DFT results

- orthorhombic Ca3Hg (Pnma): r²SCAN (remark: the magnetic order is undecided) largest atomic moment 0.11 μB, magnetisation 0.00 T, size of the spin polarisation at Fermi level 52 %
- orthorhombic V6Cr5Co (Immm): r2SCAN+rVV10 largest atomic moment 1.40 μB, magnetisation 0.16 T, size of the spin polarisation at Fermi level 52 %
- tetragonal LaTc2Ge2 (I4/mmm): r²SCAN largest atomic moment 1.03 μB, magnetisation 0.29 T, size of the spin polarisation at Fermi level 6 %, lead of parallel spins over the best other order 7 meV per magnetic atom
- BiMgNi2O6 (R3): r2SCAN+rVV10 (remark: the magnetic order is undecided) largest atomic moment 1.31 μB, magnetisation 0.33 T, size of the spin polarisation at Fermi level 100 %, lead of parallel spins over the best other order 4 meV per magnetic atom
- tetragonal Mn5B3 (I4/mcm): r²SCAN largest atomic moment 2.24 μB, magnetisation 1.38 T, size of the spin polarisation at Fermi level 35 %, lead of parallel spins over the best other order 56 meV per magnetic atom
- rhombohedral Np2Ru3Si (R-3m): r²SCAN largest atomic moment 3.35 μB, magnetisation 0.71 T, size of the spin polarisation at Fermi level 52 %, lead of parallel spins over the best other order 88 meV per magnetic atom
- Mn4FeCo3 (Immm): r²SCAN largest atomic moment 3.27 μB, magnetisation 0.00 T, size of the spin polarisation at Fermi level 0.00 %, lead of parallel spins over the best other order -126 meV per magnetic atom
- tetragonal Ba2IrO4 (I4/mmm): r²SCAN (remark: the magnetic order is undecided) largest atomic moment 0.40 μB, magnetisation 0.09 T, size of the spin polarisation at Fermi level 35 %, lead of parallel spins over the best other order 1 meV per magnetic atom; vs experimental value: ordered moment = 0.34 μB (for Ir, muon spin rotation)
- orthorhombic BaLaSi2 (Cmcm): r²SCAN largest atomic moment 0.08 μB, magnetisation 0.00 T, size of the spin polarisation at Fermi level 0.00 %
- MnPtAl (P63/mmc): r²SCAN largest atomic moment 3.96 μB, magnetisation 1.045 T, size of the spin polarisation at Fermi level 1 %, lead of parallel spins over the best other order 5 meV per magnetic atom
- tetragonal Nd2ScSi2 (P4/mbm): r²SCAN (remark: 4f moments left out) largest atomic moment 0.15 μB, magnetisation 0.04 T, size of the spin polarisation at Fermi level 13 %, lead of parallel spins over the best other order 5 meV per magnetic atom
- tetragonal Fe3Pd4 (I4/mmm): r²SCAN largest atomic moment 3.30 μB, magnetisation 1.30 T, size of the spin polarisation at Fermi level 59 %, lead of parallel spins over the best other order 9 meV per magnetic atom